First-principles data

crystal & space group & system & functional & remark & result & measured \\
\hline
BaCd$_2$Sb$_2$ & P$\bar{3}$m1 & - & PET-OMAD-S (machine-learned potential) & - & atomic volume 31.4 Å3/atom & - \\
Ge$_2$Rh$_2$Y & I4/mmm & - & r²SCAN & - & unit-cell edge length a 4.111 Å; unit cell dimension c 10.30 Å; theoretical density 8.391 g cm⁻³; mean nearest-neighbour distance 2.587 Å & a = 4.103, c = 10.207 Å (CeAl2Ga2 type) \\
LuS$_4$V & I4$_1$/amd & - & PBE & - & m$_e$* 0.54 m0 & - \\
Al$_2$GaP$_3$ & I$\bar{4}$m2 & +1.6% uniaxial strain along [001] & PBEsol & without LO-TO splitting & maximum zone-center phonon frequency (no LO-TO splitting) 449 cm-1 & - \\
Al$_3$CoRh & P3m1 & - & r²SCAN & - & lowest optical phonon frequency at Γ (imaginary shown as negative) 187.4 cm-1 & - \\
TaAg3 & Pm-3m & - & revPBE & - & calculated electronic band gap 0.00 eV & - \\
cubic boron arsenide & F$\bar{4}$3m & - & GW (G₀W₀@PBE) & - & calculated minimum direct band gap 4.112 eV & smallest direct gap 4.12 eV (298 K, ellipsometry) \\
SrIr2 & Fd-3m & - & vdW-DF2 & - & calculated electronic band gap 0.00 eV & band gap 0 eV (a metal, no gap) \\
Au & Fm-3m & -2% biaxial strain in the (001) plane & PW91 & doubtful & E(ε) − E(0) 2.449 meV/atom & - \\
cubic cesium germanium tribromide & Pm$\bar{3}$m & on the lattice of CsCdBr3 & PBEsol & - & m$_e$* 0.09 m0 & - \\
Be (beryllium) & P6$_3$/mmc & - & PBEsol & - & elastic constant C$_{33}$ 380.1 GPa; elastic constant C$_{44}$ 165.4 GPa; isotropic Poisson ratio (VRH) 0.053; longitudinal acoustic velocity (polycrystalline average) 13.27 km s⁻¹; S-wave velocity of the polycrystalline material 9.118 km s⁻¹; θ$_D$^el 1487 K & C33 336.4 GPa (hcp, single crystal), C44 163 GPa (hcp, 298 K), Poisson's ratio 0.08, longitudinal speed of sound 12800 m/s (293 K), transverse speed of sound 8.5 km/s, Debye temperature 1000 K (hexagonal, mean characteristic temperature) \\
zinc-blende ZnS & - & - & PBEsol & - & Hill shear modulus 34.95 GPa; Young's modulus (Voigt–Reuss–Hill average) 91.42 GPa; elastic constant C$_{11}$ 107.5 GPa; elastic constant C$_{12}$ 65.25 GPa; elastic constant C$_{44}$ 48.98 GPa & shear modulus 31.5 GPa (sphalerite, 298 K), Young's modulus 74.5 GPa (Cleartran), C11 107 GPa (cubic), C12 66.6 GPa (zincblende), C44 46.2 GPa (cubic ZnS structure) \\
Lu & P63/mmc & - & PBE & without LO-TO splitting & maximum zone-center phonon frequency (no LO-TO splitting) 121 cm-1 & - \\
cubic rubidium selenide & - & +2.4% biaxial strain in the (001) plane & PET-MAD-S 1.6 (machine-learned potential) & - & E(ε) − E(0) 4.162 meV/atom; avg. in-plane stress (+ = tension) 0.649 GPa & - \\
NaPCO & R3m & - & SevenNet-0 (machine-learned potential) & - & ΔH$_f$ -0.55 eV atom⁻¹ & - \\
C$_2$Hf$_2$NZr & P$\bar{3}$m1 & on the lattice of Hf2TaC2N & r²SCAN & - & ρ$_{0λ}$ along c 24.82 10⁻¹⁶ Ω m² & - \\
CdZnO2 & P-4m2 & - & PBEsol & - & Hill shear modulus 23.95 GPa; Young's modulus (Voigt–Reuss–Hill average) 67.46 GPa; elastic constant C$_{11}$ 169.9 GPa; elastic constant C$_{12}$ 79.80 GPa; elastic constant C$_{13}$ 116.1 GPa; elastic constant C$_{33}$ 145.8 GPa & - \\
Rb4Cl3F & Pm-3m & - & r²SCAN & - & calculated electronic band gap 5.32 eV & - \\
cristobalite-type boron phosphate & I$\bar{4}$ & at 1.5 GPa & PET-OMat-S (machine-learned potential) & - & κ$_l$,avg (300 K) 52.60 W m⁻¹ K⁻¹; lattice thermal conductivity κ$_⊥$ (normal to c) at 300 K 55.22 W m⁻¹ K⁻¹; c-axis component of the lattice thermal conductivity tensor at 300 K 47.36 W m⁻¹ K⁻¹; κ$_l$,avg (300 K, no isotope scattering) 52.87 W m⁻¹ K⁻¹ & - \\
cubic perovskite CsCdF3 & Pm-3m & +2% biaxial strain in the (001) plane, other dimensions held & r²SCAN & - & m$_e$* 0.43 m0 & - \\
Ge$_3$Pt$_2$ & P$\bar{3}$m1 & - & PBEsol & - & atomic volume 17.6 Å3/atom & - \\
epsilon-zirconium dihydride & I4/mmm & - & PET-MAD-S 1.6 (machine-learned potential) & doubtful: it relaxed to a cell whose proportions differ from the given one's by over 8% & elastic constant C$_{44}$ 53.21 GPa; isotropic Poisson ratio (VRH) 0.361; longitudinal acoustic velocity (polycrystalline average) 4.949 km s⁻¹; S-wave velocity of the polycrystalline material 2.305 km s⁻¹; θ$_D$^el 365.8 K & - \\
AlGaP$_2$ & P$\bar{4}$m2 & +2.4% biaxial strain in the (110) plane & LDA & - & atomic volume 20.4 Å3/atom & - \\
GeNaZn & P4/nmm & - & optB88-vdW & - & ΔH$_f$ -0.18 eV atom⁻¹ & - \\